Simulation summary

formula, symmetry, system, observed, method, remark, result
NaRhS2, P-3m1, "(11-20) surface, 5.4 Å film", -, hybrid DFT (HSE06), doubtful: it includes the strain energy of another functional's geometry, E_surf 1.17 J/m2
Ba2TiS3Se, Immm, -, -, DFT (r2SCAN), -, formation energy from the elements -2.02 eV per atom
Hf4SnC2Se, P-6m2, -, -, r²SCAN+SOC, -, mean density of states in a window of roughly ±0.2 eV centred on EF 0.302 states/eV per atom
1T'-TaTe2, C2/m, -, "a = 14.76, b = 3.63, c = 9.32 Å (X-ray diffraction at room temperature, on the paper's own axes)", r²SCAN+D3(BJ), -, a-axis length 14.81 Å; unit-cell edge length b 3.660 Å; lattice constant c 9.452 Å
AgNO3, R-3c, "copper incorporated on the silver sublattice, site fraction 1/6", -, hybrid DFT (HSE06), doubtful: it includes the strain energy of another functional's geometry, substitution energy 0.27 eV
MgNi2Al (110), Fm-3m, slab thickness = 4.1 Å, -, hybrid DFT (HSE06), -, calculated band gap 0.00 eV
Co5Pt4, -, "(110) film, about 11 Å thick ({100} on the underlying cubic axes), with Cu for the outermost Co", -, DFT (r2SCAN), -, vacuum work function 5.07 eV
BaSr4Ca8 (100), C2/m, slab thickness = 12.6 Å, -, DFT (PBEsol), -, mean density of states in a window of roughly ±0.2 eV centred on EF 1.367 states/eV per atom
Ti3Co2Ga3 (10-10), P-62m, slab thickness = 11.4 Å, -, DFT (PBEsol), -, mean density of states in a window of roughly ±0.2 eV centred on EF 0.749 states/eV per atom
dittmarite-type KH2MnPO5 (100), -, slab thickness = 5.7 Å, -, mTASK, not the ground state, ionization potential (IP) 4.30 eV
Al4Zr2C5, R-3m, "ruthenium incorporated on the zirconium sublattice, site fraction 1/8", -, DFT (r2SCAN), -, mean density of states in a window of roughly ±0.4 eV centred on EF 0.208 states/eV per atom
MgLaNiAl (110), Cmc2_1, slab thickness = 4.0 Å, -, hybrid DFT (HSE06), -, vacuum work function 3.38 eV